| crystal | space group | case | functional | calculated min. direct gap [eV] | measured |
|---|---|---|---|---|---|
| Mg2ZnO3 | Immm | biaxially strained by +4.5% in the (001) plane, cell otherwise fixed | PBE | 2.757 | - |
| ZnGaAlSe4 | I-4 | - | r²SCAN | 2.545 | - |
| GeBi4Te7 | P-3m1 | (0001) biaxial strain, ε = -0.5% | HSE06@PBE | 0.686 | unstrained GeBi4Te7 (P-3m1): band gap 0.21 eV (powder, temperature dependence of resistivity in the intrinsic region) |
| AlBNAs | R3m | (0001) biaxial strain, ε = -0.75% | PBE | 0.686 | - |
| CaAg2GeO4 | I-42m | +2.4% [100] uniaxial strain | PBE0@PBE | 2.652 | - |
| tungsten diselenide (WSe2) | - | 2D sheet, ε_biax = +1% in plane | GFN1-xTB (tight binding) | 1.888 | - |
| InGaO3 | R-3 | (0001) biaxial strain, ε = +2.4% | HSE06@PBE | 3.102 | unstrained InGaO3 (β-Ga2O3 type, C2/m): band gap 3.3 eV (approximate) |
| ordered Hg0.5Zn0.5S | P63mc | +2.4% [11-20] uniaxial strain | WC | 0.447 | - |